Task: estimate the DFT-PBE result for the (11-20) surface of MnZnOTe (P3m1) (7.8 Å film).
Answer: mean distance to the nearest neighbour 2.126 Å, distance between the film's outermost nuclei 7.369 Å and shortest distance between two atoms 1.922 Å

Q: What does DFT-r2SCAN give for WMoN2 (P3m1)?
A: The formation energy is -0.17 eV/atom.

Q: What does DFT-PBE give for a 2D form of Sn₃S₃Te₂Se?
A: The mean distance to the nearest neighbour is 2.717 Å, the height between the outermost atoms is 3.284 Å, the lattice constant a is 6.715 Å, the mean distance from Se to its 3 nearest neighbours is 2.716 Å and the mean distance from Te to its 3 nearest neighbours is 2.917 Å.

Q: What does DFT-PBE give for Cs₂PbGeI₆ (Pmc2₁, #26)?
A: The electron effective mass is 0.61 m_e.

Q: What does HSE06@PBE give for a (100)-oriented GeSi₂N₄ surface (P2₁/m, #11) (13.5 Å thin film)?
A: The electron affinity is 5.08 eV.

Q: What does DFT-r2SCAN give for the (11-20) surface of In3Al2AsSb4 (R3m) (8.9 Å film)?
A: The electron affinity is 3.95 eV.

Task: estimate the vdW-DF2 result for a (100)-oriented Sr₂LaTaAs₄ surface (C2/m, #12) (7.1 Å thin film) (remark: doubtful: it includes the strain energy of another functional's geometry).
Answer: surface energy 1.22 J/m2

Task: estimate the PET-OMat-S (machine-learned potential) result for a (001)-oriented cubic Ti₂C surface (4.3 Å thin film).
Answer: surface energy 1.77 J/m2

Q: What does PET-OMAD-S (machine-learned potential) give for SnSi5C2 (Cm)?
A: The elastic Debye temperature is 535.5 K.

Q: What does DFT-PBEsol give for a (010)-oriented ordered In₀.₂₅Al₀.₇₅As surface (Cm, #8) (10.2 Å thin film)?
A: The mean distance to the nearest neighbour is 2.459 Å, the distance between the film's outermost nuclei is 8.853 Å and the shortest distance between two atoms is 2.405 Å.

Q: What does DFT-PBEsol give for a (010)-oriented HfWO₄ surface (Cmmm, #65) (6.9 Å thin film)?
A: The surface energy is 0.97 J/m2.

Task: estimate the rev-vdW-DF2 result for a neutral Te-site vacancy (next to 3 Ge and 3 Sb) in YGe₂SbTe₅ (P3m1, #156) (36-atom supercell, elemental reference states).
Answer: formation energy 2.26 eV

Task: estimate the DFT-PBEsol result for a (010)-oriented ordered Hf₀.₅Ti₀.₅Si surface (P2₁/m, #11) (7.4 Å thin film).
Answer: surface energy 2.11 J/m2

Q: What does r2SCAN+D3(BJ) give for a 2D form of ordered InTe₀.₅Se₀.₅ (R3m, #160) (2-layer slab) (remark: doubtful)?
A: The electron affinity is 4.66 eV.

Q: What does DFT (LDA) give for the (10-10) surface of Mg2PtSi (P63/mmc) (11.0 Å film) (remark: doubtful)?
A: The density of states within about 0.2 eV of the Fermi level is 0.321 states/eV per atom.

Task: estimate the EAM (force field) result for L10 PdAu (P4/mmm).
Answer: volume 15.8 Å³/atom

Task: estimate the DFT (LDA) result for In substituting for Sn in Sn2GeSiO8 (C2/m) (1 in 6).
Answer: lattice constant a 9.045 Å, lattice constant b 5.983 Å, lattice constant c 4.537 Å, mean distance from the doped site to its 6 nearest neighbours 2.097 Å and change in volume per atom 0.945 %

Q: What does DFT-HSE06 give for Li₂Be₂GeS (P4mm, #99)?
A: The theoretical widest gap near the Fermi level is 1.014 eV and the theoretical gap between filled and empty levels is 1.014 eV.

Q: What does MACE-MPA-0 (machine-learned potential) give for GeSc2Te4 (I-4m2)?
A: The volume is 29.6 Å³/atom.

Task: estimate the DFT-PBEsol result for LaRu2P2 (I4/mmm).
Answer: density of states within about 0.4 eV of the Fermi level 0.501 states/eV per atom

Q: What does PET-OMat-S (machine-learned potential) give for Pt6Si2Ge (P-6)?
A: The volume is 15.2 Å³/atom.

Q: What does DFT-PBEsol give for the (100) surface of CaMnZn2 (P4/nmm) (4.0 Å film)?
A: The density of states within about 0.2 eV of the Fermi level is 0.835 states/eV per atom, the spin polarisation near the Fermi level is -50.26 % and the largest spin moment on one atom is 3.226 μB.

Task: estimate the DFT-PBEsol result for an Ag atom occupying a Mg lattice site in MgTe (I4/mmm, #139) (1-in-16 doping, with +1.5% equibiaxial strain parallel to (001)).
Answer: lattice constant a 4.239 Å, lattice constant c 5.849 Å, mean distance from the doped site to its 6 nearest neighbours 2.980 Å and change in volume per atom -0.228 %

Task: estimate the r2SCAN+D3(BJ) result for a neutral Al vacancy (site 1 of 2) in InGa3Al2Sb6 (P3m1) (36-atom cell, from the pure elements) (remark: doubtful: it includes the strain energy of another functional's geometry).
Answer: formation energy 2.73 eV

Q: What does RPBE give for Li₂MgBi (P4/mmm, #123)?
A: The density of states within about 0.4 eV of the Fermi level is 0.261 states/eV per atom.

Task: estimate the DFT-PBEsol result for Pt2GeSi (Pmn21).
Answer: density of states within about 0.4 eV of the Fermi level 0.264 states/eV per atom

Q: What does DFT-PBEsol give for ordered ZnS₀.₅Se₀.₅ (P4̄m2, #115)?
A: The lattice constant a is 3.891 Å and the lattice constant c is 10.98 Å.

Task: estimate the rev-vdW-DF2 result for a (100)-oriented HfO₂ surface (P4₂/nmc, #137) (5.3 Å thin film).
Answer: theoretical smallest direct gap 2.356 eV
In experiments on bulk HfO2 (monoclinic, P21/c), the smallest direct gap is 5.61 eV (powder, 300 K, diffuse reflectance).

Task: estimate the DFT-PBEsol result for a (100)-oriented Ba₂CdAs₂ surface (Cmc2₁, #36) (6.8 Å thin film).
Answer: mean distance to the nearest neighbour 2.837 Å, distance between the film's outermost nuclei 6.096 Å and shortest distance between two atoms 2.539 Å

Q: What does PBEsol+D3 give for a neutral Ga-site vacancy in a sheet of GaSe (supercell of 36 atoms, under selenium-rich conditions) (remark: doubtful)?
A: The formation energy is 1.69 eV.

Q: What does DFT-r2SCAN give for TiNbSi₄ (F222, #22)?
A: The density of states within about 0.4 eV of the Fermi level is 0.266 states/eV per atom.

Q: What does HSE06@PBE give for α-LiBO₂?
A: The theoretical widest gap near the Fermi level is 7.536 eV and the theoretical gap between filled and empty levels is 7.536 eV.
In the lab, it shows an optical gap of 7.56 eV (vacuum-UV transmission cutoff).